Benchmark for C16H12CdN10O6 (P-1)

### Volume
| source | value | notes |
|---|---|---|
| experiment | 11.40 Å³/atom | 293 K, diffraction |
| r2SCAN+rVV10 | 10.52 Å³/atom | calculated |